{"compound": "wurtzite AlN with Zn on 6.25% of the cation sites and W on 2.08% of the cation sites", "system": "stress-free, one quasi-random Al44Zn3WN48 cell", "method": "DFT (r2SCAN)", "remark": "not checked against measurements", "lattice parameter a [Å]": 3.126, "c lattice parameter [Å]": 5.000}
{"compound": "zinc blende AlN co-doped with 25% Mg and 25% Zr on the cation sites", "system": "fully relaxed, single Al₂₄Mg₁₂Zr₁₂N₄₈ SQS", "method": "r2SCAN+rVV10", "remark": "not checked against measurements", "lattice parameter a [Å]": 4.602}
{"compound": "B2 ruthenium aluminide", "measured": "a = 2.992 Å (diffraction)", "method": "RPBE", "lattice parameter a [Å]": 3.021}
{"compound": "Ca-doped rocksalt ZnO with 4.17% of the cation sites substituted", "system": "fully relaxed, single Zn₄₆Ca₂O₄₈ SQS", "method": "DFT (PBEsol)", "remark": "not checked against measurements", "lattice parameter a [Å]": 4.285}
{"compound": "MgZr₂", "space_group": "R3̄m, rhombohedral", "method": "RPBE", "hexagonal lattice constant a [Å]": 3.262, "lattice parameter c (hexagonal setting) [Å]": 23.538}
{"compound": "rutile TiO₂ with 2 Ti replaced by Dy and 1 oxygen vacancy in a supercell of 8 formula units", "system": "most stable configuration found, fully relaxed cell, orthorhombic Imm2, parent rutile axes with a ≤ b", "method": "DFT (PBEsol)", "remark": "not checked against measurements", "lattice parameter a [Å]": 4.756, "b-axis lattice constant [Å]": 4.756, "unit cell parameter c [Å]": 3.128, "cell volume per formula unit [Å³]": 35.17, "largest deviation of α, β or γ from 90° [°]": 6.3}
{"compound": "(Mg, Nb)-codoped w-GaN with Mg on 16.7% and Nb on 8.33% of cation sites", "system": "fully relaxed, single Ga₃₆Mg₈Nb₄N₄₈ SQS", "method": "hybrid DFT (HSE06)", "remark": "not checked against measurements", "lattice parameter a [Å]": 3.239, "c lattice parameter [Å]": 5.207}
{"compound": "Sc/Nb co-substituted Pca2₁ HfO₂ (Sc on 6.25% of cation sites, Nb on 6.25% of cation sites)", "system": "fully relaxed, single Hf₂₈Sc₂Nb₂O₆₄ SQS", "method": "DFT (r2SCAN)", "remark": "not checked against measurements", "lattice parameter a [Å]": 5.241, "b lattice parameter [Å]": 5.018, "c lattice parameter [Å]": 5.052}
{"compound": "wurtzite AlN with Mg on 16.7% of the cation sites and Ta on 8.33% of the cation sites", "system": "(0001) film at -1% biaxial strain, one quasi-random Al36Mg8Ta4N48 cell", "method": "DFT (PBEsol)", "remark": "not checked against measurements", "lattice parameter a [Å]": 3.157, "c lattice parameter [Å]": 5.071}
{"compound": "polar orthorhombic (Pca21) Hf0.5Zr0.5O2 with La on 6.25% of the cation sites, Ce on 3.12% of the cation sites and compensating vacancies on 1.56% of the O sites", "system": "stress-free, one quasi-random Zr15Hf14La2CeO63 cell", "method": "DFT (PBEsol)", "remark": "not checked against measurements", "lattice parameter a [Å]": 5.273, "b lattice parameter [Å]": 5.073, "c lattice parameter [Å]": 5.124}
{"compound": "w-AlN with Mg at 12.5% of the metal sites and charge-balancing vacancies at 4.17% of the N sites", "system": "fully relaxed, single Al₄₂Mg₆N₄₆ SQS", "method": "hybrid DFT (HSE06)", "remark": "not checked against measurements", "lattice parameter a [Å]": 3.149, "c lattice parameter [Å]": 5.001}
{"compound": "Gd-doped wurtzite AlN with Gd on 41.7% of cation sites", "system": "fully relaxed, single Al₂₈Gd₂₀N₄₈ SQS", "method": "DFT (PBEsol)", "remark": "not checked against measurements", "lattice parameter a [Å]": 3.420, "c lattice parameter [Å]": 5.277}
{"compound": "Y5Pt3", "space_group": "P63/mcm", "method": "DFT (r2SCAN)", "lattice parameter a [Å]": 8.451, "unit-cell parameter c [Å]": 6.190}
{"compound": "rutile TiO₂", "system": "(100) film at -3% biaxial strain, space group Pnnm, the ideal rutile cell's axes", "method": "DFT-LDA", "remark": "not checked against measurements", "lattice parameter a [Å]": 4.719, "b-axis lattice constant [Å]": 4.415, "unit cell parameter c [Å]": 2.832, "cell volume per formula unit [Å³]": 29.50}
{"compound": "SrPt3Al2", "space_group": "P6/mmm", "measured": "a = 5.663, c = 3.894 Å (293 K, diffraction)", "method": "DFT (PBEsol)", "remark": "the lattice has imaginary phonons at 295 K in one or more functionals", "lattice parameter a [Å]": 5.6411, "unit-cell parameter c [Å]": 3.9106}
{"compound": "(Li, Sc)-codoped w-ZnO with Li on 25% and Sc on 25% of cation sites", "system": "fully relaxed, single Zn₂₄Li₁₂Sc₁₂O₄₈ SQS", "method": "DFT (PBEsol)", "remark": "not checked against measurements", "lattice parameter a [Å]": 3.372, "c lattice parameter [Å]": 4.745}